Relaxed structures from a DFT study of Ni on Y's site in Y3Al5O12 (Ia-3d)

They can include metastable forms and reference structures, such as a clean host or a free molecule. Learned potentials proposed many of the starting structures, and made any amorphous part.

A periodic cell (Al20NiO48Y11, charge +3, net moment 4 μB), relaxed in DD-RSH-CAM:
80
Lattice="6.0052 6.0052 -6.0052 6.0052 6.0052 6.0052 6.0052 -6.0052 -6.0052" pbc="T T T"
O 11.846 0.553 -10.157
Al 8.998 -2.972 -8.976
Al 10.566 -0.018 -9.04
Al 9.029 2.965 -9.029
Al 14.986 2.99 -9.005
O 13.17 2.375 -8.579
O 9.408 1.185 -8.457
Al 11.95 3.011 -7.478
O 8.464 3.311 -7.234
O 7.785 -0.381 -6.602
O 6.604 -4.235 -6.352
O 11.396 1.784 -6.351
O 12.577 4.202 -6.352
Y 14.943 4.521 -6.058
Al 8.989 -1.518 -5.993
Al 11.989 -0.004 -6.003
Y 9.007 1.451 -6.038
Al 9.136 4.385 -6.041
Al 12.002 6.006 -5.996
O 6.553 1.77 -5.708
O 7.717 5.473 -5.684
O 10.215 -0.389 -5.414
O 13.773 6.378 -5.418
O 8.404 -2.668 -4.784
O 14.487 2.645 -4.805
Al 5.492 2.742 -4.805
O 9.593 3.316 -4.747
Y 6.019 -3.002 -4.505
Y 12.071 2.965 -4.502
O 6.349 -0.594 -4.226
O 12.403 0.567 -4.24
O 11.595 5.432 -4.228
O 8.615 1.226 -3.577
O 15.41 4.786 -3.597
O 9.113 7.095 -3.53
O 13.232 8.411 -3.391
O 4.866 2.437 -3.284
Al 10.453 6.055 -3.06
Y 4.506 -0.051 -2.967
Y 10.514 -0.074 -3.046
Al 7.481 -0.009 -3.008
Al 9.209 2.84 -2.963
Y 13.514 5.995 -3.021
O 8.04 4.655 -2.934
O 4.79 -2.403 -2.646
O 10.883 2.332 -2.628
O 13.235 3.595 -2.641
Ni 7.331 6.428 -2.635
O 8.625 -1.225 -2.44
O 2.657 1.218 -2.408
O 9.383 4.683 -2.413
O 6.364 0.589 -1.782
O 5.742 5.48 -1.822
O 11.591 6.568 -1.831
Y 12.065 9.028 -1.58
Al 12.053 2.988 -1.486
Y 6.032 2.987 -1.45
O 8.414 2.634 -1.261
O 3.603 3.366 -1.195
O 9.594 8.647 -1.242
O 7.801 6.405 -0.7
O 4.202 -0.37 -0.575
O 10.192 0.37 -0.568
O 11.38 4.2 -0.39
Al 8.989 7.522 -0.052
Al 11.901 0.021 -0.003
Y 2.982 1.519 -0.036
Al 8.977 1.503 -0.004
Al 11.995 5.964 -0.046
Y 8.98 4.503 0.075
O 11.316 10.194 0.324
O 5.384 1.811 0.35
O 6.615 4.213 0.353
O 10.216 6.445 0.603
O 9.602 2.63 1.191
Al 6.013 2.998 1.487
O 8.644 4.788 2.402
O 4.784 3.546 2.619
Al 7.524 6.014 3
O 6.38 5.412 4.222

A periodic cell (Al20NiO48Y11, net moment 1 μB), relaxed in DD-RSH-CAM:
80
Lattice="6.0052 6.0052 -6.0052 6.0052 6.0052 6.0052 6.0052 -6.0052 -6.0052" pbc="T T T"
O 11.749 0.632 -10.197
Al 10.578 0.002 -9.038
Al 9.016 2.986 -9.007
Al 14.989 2.989 -8.989
O 13.194 2.489 -8.59
O 9.401 1.191 -8.44
Al 11.967 3.055 -7.483
O 8.436 3.322 -7.236
O 7.794 -0.381 -6.602
O 6.589 -4.192 -6.393
O 11.414 1.805 -6.373
O 12.59 4.229 -6.342
Al 9.005 -1.527 -6.013
Al 12.014 0.006 -6.02
Y 9.017 1.476 -6.034
Al 9.019 4.483 -6.039
Y 15.036 4.502 -5.995
Al 6.047 5.995 -5.985
O 6.594 1.775 -5.659
O 7.803 5.624 -5.633
O 10.229 -0.39 -5.439
O 13.815 6.366 -5.413
O 8.416 -2.66 -4.79
O 14.429 2.642 -4.8
O 9.589 3.344 -4.808
Y 6.008 -3.021 -4.511
Al 6.029 2.989 -4.507
Y 12.003 3.004 -4.507
O 6.364 -0.604 -4.222
O 12.378 0.596 -4.231
O 11.629 5.459 -4.212
O 8.671 1.138 -3.62
O 15.414 4.8 -3.601
O 9.191 7.135 -3.508
O 4.799 2.413 -3.373
O 7.256 3.446 -3.36
O 13.228 8.413 -3.378
Y 10.518 -0.058 -3.03
Y 4.506 0.01 -2.994
Al 7.506 -0.033 -3.011
Al 8.96 2.876 -3.05
Al 3.015 3.001 -3.007
Y 13.534 5.999 -3.011
Al 10.507 6.107 -3.041
O 10.777 2.445 -2.651
O 13.214 3.602 -2.659
Ni 7.292 6.489 -2.682
O 4.78 -2.397 -2.646
O 8.653 -1.224 -2.409
O 2.633 1.208 -2.428
O 9.513 4.731 -2.357
O 6.386 0.583 -1.805
O 5.711 5.467 -1.804
O 11.642 6.619 -1.811
Y 6.031 3.029 -1.53
Al 12.004 3.013 -1.516
Y 12.025 9.016 -1.499
O 8.444 2.639 -1.204
O 3.59 3.359 -1.222
O 9.611 8.65 -1.207
O 4.238 -0.376 -0.604
O 10.239 0.354 -0.566
O 7.822 6.384 -0.619
O 11.389 4.222 -0.393
Al 6.008 0.013 -0.008
Y 2.957 1.461 -0.003
Al 9.026 1.494 -0.001
Al 12 6.002 -0.007
Al 9.025 7.515 -0.003
Y 8.962 4.5 0.082
O 5.41 1.79 0.357
O 6.607 4.214 0.369
O 11.433 10.211 0.374
O 10.21 6.361 0.594
O 9.605 2.629 1.218
Al 6.01 2.987 1.489
O 8.637 4.795 2.404
O 4.781 3.534 2.625
Al 7.5 6.005 2.999
O 6.333 5.387 4.159

A periodic cell (Al20NiO48Y11, charge +5, net moment 4 μB), relaxed in HSE06 with forces of up to 0.16 eV/Å left:
80
Lattice="6.0052 6.0052 -6.0052 6.0052 6.0052 6.0052 6.0052 -6.0052 -6.0052" pbc="T T T"
O 11.816 0.607 -10.139
Al 9.029 -2.961 -8.975
Al 10.567 -0.038 -9.034
O 13.178 2.43 -8.55
O 9.426 1.147 -8.431
Al 11.912 3.028 -7.444
O 8.437 3.208 -7.294
O 7.765 -0.394 -6.603
O 6.554 -4.206 -6.338
O 11.393 1.779 -6.303
O 12.58 4.212 -6.339
O 7.525 5.487 -6.342
Al 9.032 4.366 -6.16
Y 14.936 4.508 -6.061
Al 8.99 -1.518 -5.987
Y 8.999 1.429 -6.041
Al 11.981 5.987 -5.967
Al 17.812 6.119 -5.865
O 6.571 1.764 -5.655
O 10.236 -0.405 -5.402
O 13.775 6.374 -5.424
O 8.404 -2.664 -4.771
O 14.46 2.638 -4.789
Al 5.57 2.823 -4.763
O 9.324 3.365 -4.75
Y 6.014 -2.953 -4.5
Y 12.143 2.976 -4.49
O 6.354 -0.635 -4.218
O 11.598 5.374 -4.199
O 12.392 0.514 -4.148
O 8.642 1.133 -3.606
O 15.431 4.77 -3.628
O 9.102 7.125 -3.555
O 13.232 8.353 -3.4
O 4.896 2.455 -3.271
Y 10.473 -0.079 -3.065
Al 10.498 6.157 -3.101
Al 8.996 -2.989 -2.989
Y 4.54 -0.048 -2.968
Al 7.472 -0.049 -2.987
Al 9.2 2.735 -3.016
Y 13.54 5.975 -3.012
Al 15.037 8.908 -3.038
O 8.04 4.791 -2.929
O 10.887 2.341 -2.681
O 4.774 -2.404 -2.639
O 13.256 3.605 -2.613
O 9.301 4.694 -2.591
Ni 7.269 6.566 -2.547
O 8.626 -1.24 -2.4
O 2.718 1.246 -2.406
O 6.361 0.596 -1.762
O 5.799 5.479 -1.826
O 11.587 6.614 -1.817
Y 12.067 8.899 -1.562
Al 12.025 3.018 -1.49
Y 5.998 2.928 -1.399
O 8.407 2.666 -1.332
O 3.635 3.37 -1.187
O 9.633 8.627 -1.235
O 10.202 0.371 -0.658
O 7.809 6.394 -0.631
O 4.166 -0.385 -0.538
O 11.312 4.23 -0.417
Y 2.947 1.528 -0.065
Al 8.959 1.503 -0.053
Al 5.999 5.976 0.047
Al 11.983 5.965 -0.018
Al 9.021 7.519 -0.023
Y 8.986 4.5 0.148
O 11.345 10.255 0.325
O 5.335 1.785 0.415
O 6.633 4.196 0.366
O 10.221 6.421 0.653
O 9.616 2.591 1.172
Al 6.017 3 1.513
O 8.682 4.764 2.382
O 4.828 3.618 2.675
Al 7.651 6.053 2.944
O 6.774 5.342 4.417

A periodic cell (Al20NiO48Y11, charge +4, net moment 1 μB), relaxed in HSE06 with forces of up to 0.19 eV/Å left:
80
Lattice="6.0052 6.0052 -6.0052 6.0052 6.0052 6.0052 6.0052 -6.0052 -6.0052" pbc="T T T"
O 11.892 0.598 -10.079
Al 9 -2.986 -8.973
Al 10.542 -0.035 -9.04
Al 9.032 2.947 -9.015
O 13.185 2.431 -8.552
O 9.412 1.168 -8.43
Al 11.932 3.032 -7.459
O 8.451 3.295 -7.235
O 7.767 -0.391 -6.619
O 11.397 1.768 -6.352
O 6.601 -4.226 -6.324
O 12.587 4.21 -6.335
Al 8.986 -1.52 -6.003
Al 11.978 -0.018 -5.989
Y 8.992 1.44 -6.039
Al 9.119 4.388 -6.05
Y 14.951 4.524 -6.048
Al 12.003 5.997 -5.986
O 6.565 1.761 -5.683
O 7.711 5.479 -5.691
O 10.225 -0.398 -5.414
O 13.774 6.392 -5.414
O 8.378 -2.638 -4.781
O 14.462 2.629 -4.817
Al 5.49 2.743 -4.793
O 9.558 3.304 -4.734
Y 6.029 -2.96 -4.501
Y 12.1 2.955 -4.497
O 6.328 -0.617 -4.23
O 12.425 0.556 -4.249
O 11.592 5.412 -4.211
O 8.626 1.161 -3.613
O 15.406 4.773 -3.625
O 9.153 7.169 -3.614
O 13.242 8.386 -3.385
O 4.856 2.41 -3.273
Y 10.523 -0.113 -3.051
Al 10.486 6.185 -3.106
Al 8.997 -3.009 -3.008
Al 7.474 -0.042 -3.008
Al 9.237 2.72 -2.986
O 8.035 4.703 -2.968
Y 13.512 5.983 -3.012
Y 4.503 -0.038 -2.943
O 4.78 -2.39 -2.64
O 10.908 2.283 -2.637
O 13.24 3.602 -2.631
O 9.297 4.686 -2.606
Ni 7.155 6.537 -2.593
O 8.629 -1.233 -2.411
O 2.657 1.223 -2.39
O 6.376 0.604 -1.777
O 5.745 5.433 -1.829
O 11.582 6.611 -1.821
Y 12.077 9.019 -1.558
Al 12.05 2.987 -1.479
Y 5.998 2.932 -1.429
O 8.436 2.667 -1.301
O 3.634 3.368 -1.196
O 9.647 8.657 -1.246
O 7.812 6.399 -0.809
O 4.211 -0.375 -0.58
O 10.214 0.37 -0.565
O 11.32 4.212 -0.42
Al 8.99 7.529 -0.089
Al 11.932 0.018 -0.001
Y 2.966 1.514 -0.004
Al 8.986 1.508 -0.019
Al 11.978 5.967 -0.048
Y 8.974 4.508 0.157
O 6.637 4.211 0.347
O 5.372 1.797 0.377
O 11.332 10.219 0.36
O 10.187 6.434 0.617
O 9.619 2.621 1.197
Al 6.03 3 1.494
O 8.647 4.774 2.402
O 4.808 3.58 2.623
Al 7.54 6.018 3.004
O 6.419 5.398 4.247

A periodic cell (Al20NiO48Y11, charge +2, net moment 1 μB), relaxed in HSE06:
80
Lattice="6.0052 6.0052 -6.0052 6.0052 6.0052 6.0052 6.0052 -6.0052 -6.0052" pbc="T T T"
O 11.504 0.687 -10.351
Al 9.013 -2.986 -8.99
Al 10.576 -0.024 -8.956
Al 9.03 2.981 -9.003
O 13.203 2.23 -8.615
O 9.423 1.188 -8.38
Al 11.987 2.963 -7.492
O 8.419 3.352 -7.227
O 7.788 -0.38 -6.601
O 6.606 -4.196 -6.394
O 11.395 1.765 -6.362
O 12.613 4.195 -6.389
Al 9.006 -1.511 -5.997
Y 9.003 1.502 -6.028
Al 8.987 4.499 -5.995
Y 15.011 4.523 -5.994
Al 11.986 5.99 -5.997
O 6.574 1.765 -5.7
O 7.746 5.637 -5.487
O 10.238 -0.368 -5.444
O 13.794 6.365 -5.404
O 8.404 -2.66 -4.774
O 14.433 2.677 -4.768
O 9.619 3.377 -4.781
Al 5.888 2.925 -4.59
Y 6.037 -2.934 -4.537
Y 12.025 3.013 -4.514
O 6.364 -0.61 -4.219
O 12.378 0.613 -4.213
O 11.601 5.388 -4.206
O 8.586 1.245 -3.601
O 15.433 4.803 -3.571
O 7.271 3.268 -3.479
O 9.24 7.18 -3.459
O 4.785 2.393 -3.352
O 13.238 8.398 -3.382
Al 9.022 -2.969 -2.988
Y 4.495 -0.017 -2.979
Al 7.472 -0.003 -2.993
Y 10.515 -0.009 -3.027
Al 9.066 3.019 -2.996
Al 10.462 5.962 -2.994
Y 13.522 6.001 -3.004
O 4.833 -2.412 -2.657
O 10.79 2.458 -2.641
O 13.232 3.627 -2.643
Ni 7.814 6.415 -2.518
O 8.622 -1.214 -2.425
O 2.63 1.211 -2.389
O 9.11 4.913 -2.413
O 5.988 5.495 -1.995
O 6.362 0.614 -1.775
O 11.61 6.576 -1.814
Y 6.014 2.954 -1.481
Al 12.021 3.025 -1.513
Y 12.024 8.999 -1.536
O 8.425 2.663 -1.21
O 3.641 3.387 -1.208
O 9.607 8.671 -1.204
O 4.2 -0.371 -0.6
O 10.231 0.371 -0.616
O 7.824 6.45 -0.536
O 11.365 4.225 -0.393
Y 2.942 1.474 -0.04
Al 9.005 1.5 -0.007
Y 8.982 4.51 0.043
Al 6.036 6.031 0.014
Al 11.996 5.999 -0.024
Al 9.066 7.556 0.053
O 6.595 4.227 0.338
O 5.376 1.782 0.385
O 11.399 10.222 0.352
O 10.227 6.374 0.628
O 9.647 2.602 1.22
Al 6.013 3 1.49
O 8.65 4.779 2.388
O 4.78 3.577 2.619
Al 7.518 6.001 2.987
O 6.344 5.379 4.154
Al 6.042 5.976 5.907

A periodic cell (Al20NiO48Y11, charge +1, net moment 2 μB), relaxed in HSE06 with forces of up to 0.11 eV/Å left:
80
Lattice="6.0052 6.0052 -6.0052 6.0052 6.0052 6.0052 6.0052 -6.0052 -6.0052" pbc="T T T"
O 11.53 0.673 -10.307
Al 10.524 -0.02 -8.952
Al 9.021 2.993 -8.996
Al 15.001 2.998 -8.983
O 13.192 2.374 -8.62
O 9.389 1.198 -8.385
Al 11.975 3.016 -7.492
O 8.409 3.354 -7.228
O 7.785 -0.386 -6.606
O 6.587 -4.192 -6.383
O 11.396 1.797 -6.364
O 12.604 4.219 -6.368
Al 9.007 -1.519 -6.013
Al 12.027 0.025 -6.018
Y 8.996 1.494 -6.017
Al 8.982 4.501 -6.002
Y 15.02 4.503 -5.996
O 6.603 1.78 -5.661
O 10.243 -0.381 -5.46
O 7.749 5.652 -5.517
O 13.807 6.362 -5.4
O 8.414 -2.658 -4.783
O 14.421 2.654 -4.784
O 9.596 3.363 -4.795
Y 6.047 -2.923 -4.524
Al 6.016 2.998 -4.513
Y 12.004 3.015 -4.508
O 6.371 -0.615 -4.22
O 12.378 0.611 -4.232
O 11.626 5.412 -4.216
O 8.672 1.145 -3.63
O 15.409 4.798 -3.588
O 9.223 7.126 -3.491
O 4.793 2.397 -3.377
O 7.247 3.463 -3.37
O 13.238 8.406 -3.389
Y 10.511 -0.052 -3.06
Y 4.505 0.015 -2.987
Al 7.504 -0.018 -3.001
Al 8.958 2.913 -3.043
Al 3.014 3.004 -3
Al 10.514 6.04 -3.02
Y 13.52 5.999 -3.011
O 4.801 -2.388 -2.655
O 10.769 2.441 -2.647
O 13.218 3.616 -2.647
Ni 7.581 6.418 -2.562
O 8.636 -1.234 -2.395
O 2.63 1.211 -2.397
O 9.418 4.756 -2.346
O 5.835 5.517 -1.893
O 6.378 0.605 -1.794
O 11.64 6.621 -1.806
Y 6.047 3.004 -1.536
Al 11.998 3.018 -1.517
Y 12.025 8.994 -1.509
O 8.424 2.639 -1.194
O 3.624 3.374 -1.223
O 9.62 8.646 -1.206
O 4.203 -0.372 -0.601
O 10.239 0.359 -0.59
O 7.833 6.406 -0.584
O 11.361 4.237 -0.401
Al 5.993 0.002 -0.005
Y 2.961 1.476 -0.016
Al 9.016 1.491 0.002
Al 12.004 6.017 -0.01
Al 9.054 7.529 0.033
Y 8.97 4.494 0.079
O 6.603 4.225 0.347
O 5.383 1.78 0.369
O 11.416 10.22 0.355
O 10.224 6.358 0.622
O 9.66 2.597 1.229
Al 6.009 2.993 1.48
O 8.649 4.788 2.388
O 4.774 3.55 2.621
Al 7.512 6.008 2.979
O 6.347 5.378 4.145
Al 6.041 5.972 5.903

A periodic cell (Al20NiO48Y11, net moment 1 μB), relaxed in HSE06 with forces of up to 0.16 eV/Å left:
80
Lattice="6.0052 6.0052 -6.0052 6.0052 6.0052 6.0052 6.0052 -6.0052 -6.0052" pbc="T T T"
O 11.761 0.639 -10.199
Al 10.585 0.002 -9.04
Al 9.019 2.984 -9.012
Al 14.991 2.987 -8.989
O 13.201 2.461 -8.583
O 9.406 1.19 -8.428
Al 11.967 3.048 -7.48
O 8.423 3.323 -7.241
O 7.791 -0.383 -6.615
O 6.601 -4.193 -6.396
O 11.399 1.801 -6.369
O 12.609 4.229 -6.345
Al 9.005 -1.527 -6.011
Al 12.016 0.01 -6.019
Y 9.019 1.478 -6.028
Al 9.019 4.483 -6.04
Y 15.037 4.5 -5.998
Al 6.047 5.994 -5.991
O 6.609 1.781 -5.659
O 7.8 5.622 -5.612
O 10.232 -0.392 -5.426
O 13.811 6.367 -5.401
O 8.402 -2.66 -4.786
O 14.416 2.642 -4.795
O 9.606 3.352 -4.807
Y 6.013 -3.023 -4.507
Al 6.026 2.998 -4.509
Y 12.004 3.005 -4.509
O 6.37 -0.616 -4.225
O 12.377 0.612 -4.23
O 11.617 5.436 -4.214
O 8.668 1.155 -3.629
O 15.417 4.802 -3.613
O 9.185 7.129 -3.524
O 4.798 2.399 -3.378
O 7.251 3.485 -3.364
O 13.23 8.396 -3.381
Y 4.506 0.009 -3
Al 7.507 -0.024 -3.011
Y 10.517 -0.05 -3.027
Al 8.96 2.91 -3.044
Al 3.018 3.003 -3.007
Y 13.53 6.001 -3.011
Al 10.484 6.07 -3.028
O 13.219 3.62 -2.659
Ni 7.312 6.462 -2.681
O 4.785 -2.387 -2.647
O 10.777 2.435 -2.644
O 8.649 -1.225 -2.398
O 2.631 1.21 -2.41
O 9.489 4.718 -2.335
O 6.388 0.603 -1.801
O 5.728 5.455 -1.81
O 11.63 6.622 -1.809
Y 6.027 3.028 -1.529
Al 12.009 3.018 -1.516
Y 12.023 9.017 -1.504
O 8.42 2.634 -1.203
O 3.608 3.365 -1.225
O 9.626 8.645 -1.21
O 4.241 -0.382 -0.621
O 10.241 0.361 -0.583
O 7.818 6.388 -0.628
O 11.375 4.228 -0.395
Al 6.006 0.011 -0.007
Y 2.961 1.458 -0.003
Al 9.022 1.495 -0.001
Al 12.002 6.008 -0.007
Al 9.025 7.517 0
Y 8.968 4.5 0.065
O 5.39 1.784 0.365
O 6.615 4.218 0.368
O 11.416 10.216 0.37
O 10.214 6.364 0.607
O 9.625 2.627 1.215
Al 6.01 2.987 1.488
O 8.637 4.792 2.396
O 4.773 3.542 2.621
Al 7.5 6.005 2.999
O 6.334 5.373 4.161

A periodic cell (Al20NiO48Y11, charge +4, net moment 1 μB), relaxed in DD-RSH-CAM with forces of up to 0.13 eV/Å left:
80
Lattice="6.0052 6.0052 -6.0052 6.0052 6.0052 6.0052 6.0052 -6.0052 -6.0052" pbc="T T T"
O 11.81 0.55 -10.154
Al 10.494 0 -9.147
Al 9 -2.986 -8.976
Al 9.018 2.95 -9.018
O 13.197 2.556 -8.603
O 9.398 1.171 -8.463
Al 11.953 3.038 -7.478
O 8.461 3.297 -7.228
O 7.785 -0.38 -6.607
O 11.43 1.771 -6.364
O 6.603 -4.226 -6.328
O 12.57 4.209 -6.328
Y 14.939 4.513 -6.067
Al 9.008 -1.508 -6.013
Y 9.011 1.439 -6.046
Al 9.124 4.379 -6.043
Al 12.002 5.981 -5.979
O 6.544 1.761 -5.692
O 7.713 5.476 -5.672
O 10.255 -0.39 -5.454
O 13.77 6.387 -5.431
O 8.418 -2.63 -4.802
O 14.47 2.626 -4.804
Al 5.474 2.736 -4.803
O 9.518 3.307 -4.719
Y 6.021 -2.964 -4.502
Y 12.117 2.949 -4.495
O 6.333 -0.607 -4.224
O 12.419 0.558 -4.206
O 11.604 5.41 -4.209
O 8.637 1.153 -3.604
O 15.376 4.772 -3.633
O 9.201 7.188 -3.602
O 13.227 8.405 -3.378
O 4.859 2.416 -3.28
Al 10.512 6.178 -3.103
Al 8.995 -2.961 -3.01
Y 4.497 -0.063 -2.954
Y 10.537 -0.104 -3.018
Al 7.482 -0.046 -3.013
Al 9.247 2.701 -2.984
Y 13.509 5.984 -3.005
O 8.084 4.749 -2.917
Ni 7.425 6.65 -2.724
O 4.764 -2.408 -2.638
O 10.912 2.32 -2.634
O 13.246 3.587 -2.624
O 9.33 4.698 -2.575
O 8.655 -1.206 -2.417
O 2.666 1.216 -2.387
O 6.368 0.572 -1.783
O 5.553 5.307 -1.813
O 11.597 6.594 -1.822
Y 12.075 9.027 -1.559
Al 12.059 2.989 -1.473
Y 6.015 2.846 -1.417
O 8.435 2.657 -1.313
O 3.638 3.372 -1.206
O 9.59 8.627 -1.243
O 7.76 6.363 -0.681
O 4.204 -0.38 -0.556
O 10.194 0.374 -0.58
O 11.352 4.212 -0.411
Al 8.963 7.504 -0.06
Al 11.897 0.026 0.006
Y 2.974 1.528 -0.018
Al 8.975 1.504 -0.024
Al 11.983 5.966 -0.039
Al 6.029 6.016 0.086
Y 8.957 4.509 0.168
O 6.612 4.192 0.342
O 11.307 10.196 0.338
O 5.38 1.784 0.392
O 10.191 6.422 0.602
O 9.584 2.622 1.188
Al 6.016 3.001 1.504
O 8.631 4.78 2.42
O 4.803 3.584 2.633
Al 7.533 6.015 3.04
O 6.399 5.411 4.258

A periodic cell (Al20NiO48Y11, charge +3), relaxed in DD-RSH-CAM with forces of up to 0.15 eV/Å left:
80
Lattice="6.0052 6.0052 -6.0052 6.0052 6.0052 6.0052 6.0052 -6.0052 -6.0052" pbc="T T T"
O 11.972 0.597 -10.085
Al 10.588 0.046 -9.074
Al 9.023 -2.972 -8.973
Al 14.995 2.989 -8.986
O 9.403 1.194 -8.475
O 13.119 2.321 -8.507
Al 11.889 3.02 -7.445
O 8.446 3.293 -7.245
O 7.782 -0.399 -6.601
O 6.601 -4.211 -6.379
O 11.352 1.814 -6.299
O 12.59 4.196 -6.347
Al 8.988 -1.547 -5.994
Al 11.971 0.029 -5.987
Y 8.988 1.468 -6.027
Al 9.005 4.45 -6.029
Y 14.994 4.533 -6.035
Al 11.982 5.974 -5.992
O 6.555 1.749 -5.711
O 7.788 5.595 -5.704
O 10.218 -0.399 -5.437
O 13.781 6.361 -5.418
O 8.394 -2.699 -4.766
O 14.513 2.653 -4.804
Al 5.577 2.775 -4.779
O 9.488 3.334 -4.73
Y 6.026 -3.005 -4.518
Y 12.076 2.989 -4.5
O 12.431 0.582 -4.283
O 6.342 -0.607 -4.227
O 11.55 5.419 -4.207
O 8.616 1.194 -3.581
O 15.466 4.804 -3.594
O 9.005 7.079 -3.373
O 13.226 8.406 -3.411
O 4.898 2.433 -3.289
Y 10.52 -0.097 -3.069
Y 4.493 -0.076 -2.956
Al 7.477 -0.03 -3.011
Al 9.216 2.804 -2.978
Al 10.402 6.025 -3.024
Y 13.509 5.992 -3.023
Al 15.02 8.972 -3.025
O 7.895 4.764 -2.78
O 4.786 -2.407 -2.663
O 13.252 3.61 -2.651
O 10.891 2.349 -2.648
Ni 7.32 6.491 -2.583
O 8.617 -1.243 -2.439
O 2.656 1.211 -2.433
O 9.272 4.676 -2.406
O 6.37 0.582 -1.784
O 5.818 5.694 -1.839
O 11.573 6.555 -1.834
Y 12.073 9.037 -1.593
Al 12.059 3.004 -1.502
Y 6.043 2.885 -1.439
O 8.426 2.595 -1.274
O 3.629 3.365 -1.207
O 9.627 8.683 -1.231
O 7.834 6.446 -0.786
O 4.233 -0.419 -0.601
O 10.258 0.355 -0.524
O 11.365 4.2 -0.405
Al 0.072 -0.031 -0.057
Y 2.919 1.43 -0.051
Al 9.029 7.545 -0.062
Al 9.009 1.473 -0.007
Al 11.987 5.956 -0.049
Y 8.977 4.482 0.062
O 6.591 4.219 0.312
O 11.39 10.2 0.327
O 5.393 1.778 0.362
O 10.194 6.41 0.587
O 9.611 2.619 1.182
Al 6.008 2.994 1.47
O 8.64 4.774 2.38
O 4.766 3.51 2.596
Al 7.522 6.002 2.975
O 6.321 5.381 4.111

A periodic cell (Al20NiO48Y11, charge +3, net moment 4 μB), relaxed in DD-RSH-CAM with forces of up to 0.15 eV/Å left:
80
Lattice="6.0052 6.0052 -6.0052 6.0052 6.0052 6.0052 6.0052 -6.0052 -6.0052" pbc="T T T"
O 11.829 0.656 -10.098
Al 8.997 -2.984 -8.969
Al 10.567 -0.011 -9.033
Al 9.017 2.954 -9.008
Al 14.987 3.018 -8.991
O 13.169 2.458 -8.56
O 9.4 1.176 -8.439
Al 11.923 3.048 -7.469
O 8.438 3.306 -7.232
O 7.772 -0.4 -6.599
O 6.608 -4.204 -6.358
O 11.394 1.785 -6.369
O 12.582 4.21 -6.337
Y 9.007 1.454 -6.057
Al 8.988 -1.539 -6.003
Al 11.992 -0.009 -6.031
Al 8.993 4.448 -6.005
Y 14.984 4.539 -6.039
Al 11.989 5.984 -5.989
O 6.55 1.754 -5.692
O 7.764 5.577 -5.579
O 10.232 -0.408 -5.453
O 13.785 6.388 -5.436
O 8.4 -2.664 -4.776
O 14.482 2.645 -4.802
Al 5.521 2.749 -4.784
O 9.497 3.289 -4.738
Y 6.006 -2.986 -4.513
Y 12.109 2.94 -4.52
O 12.424 0.559 -4.282
O 6.328 -0.609 -4.22
O 11.588 5.441 -4.208
O 8.632 1.145 -3.602
O 15.424 4.784 -3.591
O 9.103 7.146 -3.451
O 13.232 8.399 -3.386
O 4.86 2.418 -3.284
Y 10.537 -0.131 -3.067
Al 10.495 6.167 -3.077
Al 7.475 -0.044 -3.006
Al 9.249 2.698 -3.001
Y 13.524 5.988 -3.015
Y 4.487 -0.067 -2.93
O 8.093 4.718 -2.918
O 4.767 -2.404 -2.653
O 10.919 2.31 -2.66
Ni 7.287 6.553 -2.693
O 13.238 3.604 -2.647
O 9.34 4.664 -2.589
O 8.635 -1.227 -2.419
O 2.644 1.208 -2.419
O 5.789 5.461 -1.857
O 6.367 0.588 -1.782
O 11.596 6.593 -1.818
Y 12.085 9.052 -1.568
Al 12.053 2.997 -1.495
Y 5.96 2.923 -1.415
O 8.455 2.65 -1.314
O 3.611 3.348 -1.202
O 9.618 8.669 -1.22
O 7.81 6.416 -0.752
O 4.212 -0.409 -0.575
O 10.244 0.367 -0.542
O 11.342 4.209 -0.419
Al 8.99 7.529 -0.06
Al 0.036 -0.004 -0.004
Y 2.91 1.44 -0.006
Al 9.009 1.501 -0.025
Al 11.981 5.963 -0.038
Y 8.953 4.507 0.16
O 6.617 4.191 0.344
O 5.374 1.783 0.386
O 11.364 10.205 0.358
O 10.188 6.42 0.602
O 9.586 2.634 1.192
Al 6.018 2.984 1.496
O 8.631 4.777 2.401
O 4.783 3.534 2.614
Al 7.511 6.008 2.993
O 6.34 5.387 4.154
